Calculated properties

DFT-PBEsol gives a lithium atom occupying a germanium lattice site (LiGe) in monoclinic Br4 Ge1 Sr1 in C2 (on 1 of 6 sublattice sites) a net spin magnetic moment per cell of 1 Bohr magnetons and a largest on-site spin moment of 0.215 Bohr magnetons. DFT-HSE06 predicts that orthorhombic Br2 Ca1 Cl1 Na1 in Cmcm has a calculated widest band gap in the vicinity of the Fermi level of 5.431 eV and a calculated E_LUMO − E_HOMO of 5.431 eV. DFT-PBEsol gives a neutral Sn vacancy (site 1 of 2) in Nb12PtSn3 in Pmmm (32-atom cell, from the pure elements) a formation enthalpy of 4.7 eV. BEEF-vdW gives rhombohedral Au1 Mg4 Pt1 Rh2 in R3̄m (remark: doubtful: it includes the strain energy of another functional's geometry) a formation enthalpy of -0.6 eV per atom. DFT-HSE06 gives the (110) face of tetragonal Al2 Co1 Cu2 in I4mm (4.2 Å thick film) a net magnetization of 0.4 μB per atom. DFT-PBEsol predicts that the (010) face of monoclinic As1 Fr1 H1 in C2/m (8.6 Å thick film) has a WF of 2.6 eV. DFT-PBEsol predicts that trigonal Ag1 Al2 Au2 La1 in P3̄m1 (remark: doubtful: it relaxed to a cell whose proportions differ from the given one's by over 8%) has a density of states N(E) averaged over approximately EF ± 0.4 eV of 0.497 states/eV per atom. DFT-HSE06 gives a nitrogen atom occupying an oxygen lattice site (NO) (next to 2 W) in orthorhombic O4 Ti1 W1 in Pmc2₁ (on 1 of 16 sublattice sites) a substitution energy of 1.0 eV. DFT-HSE06 gives a zirconium atom occupying a nickel lattice site (ZrNi) in wolframite-type NiMoO₄ (on 1 of 4 sublattice sites) (remark: not the ground state; doubtful) a calculated widest band gap in the vicinity of the Fermi level of 1.647 eV, a net spin magnetic moment per cell of 4 Bohr magnetons and a largest on-site spin moment of 1.700 Bohr magnetons. Experiment gives undoped NiMoO4 (P2/c) a band gap of 1.7 eV (polycrystal, 295 K, optical reflectance edge). DFT-PBEsol gives the (112̄0) face of rhombohedral Al1 Ba2 P1 Pt6 in R3̄m (13.1 Å thick film) a density of states N(E) averaged over approximately EF ± 0.2 eV of 0.437 states/eV per atom. LAK predicts that TaIrCuNi3 in R3m has a density of states N(E) averaged over approximately EF ± 0.4 eV of 0.869 states/eV per atom. DFT (LDA) gives an ultrathin sheet of rhombohedral As1 Sn1 Te3 in R3m (1L) a WF of 5.1 eV. HSEsol predicts that tetragonal Rh2 Ru1 Ta1 in P4/mmm has a density of states N(E) averaged over approximately EF ± 0.4 eV of 0.500 states/eV per atom. DFT-r2SCAN predicts that a lanthanum atom occupying a calcium lattice site (LaCa) (12-fold site) in trigonal B2 Ca3 Ge1 Pd9 in P3̄ (on 1 of 9 sublattice sites) has a lattice constant a of 5.815 angstrom, a cell parameter along the c axis of 8.793 angstrom, an average bond length at the dopant site (12 nearest neighbors) of 2.973 angstrom and a ΔV_atom/V_atom of 0.914 %. HSEsol gives a gallium atom occupying a vanadium lattice site (Ga_V) in rutile VO₂ (on 1 of 8 sublattice sites) a density of states N(E) averaged over approximately EF ± 0.4 eV of 0.042 states/eV per atom, a spin polarization near the Fermi level of 99.96 %, a net spin magnetic moment per cell of 6 Bohr magnetons and a largest on-site spin moment of 1.005 Bohr magnetons. DFT-HSE06 gives the (010) face of monoclinic Ba2 S3 Y1 in C2/m (12.6 Å thick film) a calculated bandgap of 0.0 eV. DFT-PBEsol predicts that a (100)-oriented film of Fe5 Rh1 (roughly 13 angstroms thick) has a net magnetization of 2.3 μB per atom. optPBE-vdW gives a tin atom occupying a germanium lattice site (SnGe) in monoclinic Ba2 Ge1 P2 in P2₁/c (on 1 of 8 sublattice sites) (remark: doubtful: it includes the strain energy of another functional's geometry) a substitution energy of 0.3 eV. SOGGA gives orthorhombic Co5 Ga6 Ni1 in Cmmm a net magnetization of 0.1 μB per atom. vdW-DF-cx gives the (110) surface of HfIrCoAl in F-43m (8.7 Å film) a WF of 4.1 eV. SevenNet-0 (machine-learned potential) predicts that Cd substituting for Ca (4-fold site) in Ca3SnF2 in Cmcm (1 in 12) has a substitution energy of 1.8 eV. SOGGA11 predicts that Be2MgZn5S8 in Amm2 has a mixing energy relative to BeZn₃S₄ and BeMg₃S₄ in the I4̄2m structure of 0.626 meV per atom. rev-vdW-DF2 gives an ultrathin sheet of monoclinic Nb1 Rh1 Se2 Te2 in Pm (1L) (remark: doubtful) a CBM depth below vacuum of 4.9 eV. DFT-HSE06 predicts that a neutral sulfur vacancy defect (VS) (site 1 of 3) in monoclinic ordered LiSn₀.₅Ge₀.₅S₂ in Cm (cell size N_atoms = 32) has a calculated widest band gap in the vicinity of the Fermi level of 2.444 eV and a calculated E_LUMO − E_HOMO of 2.444 eV.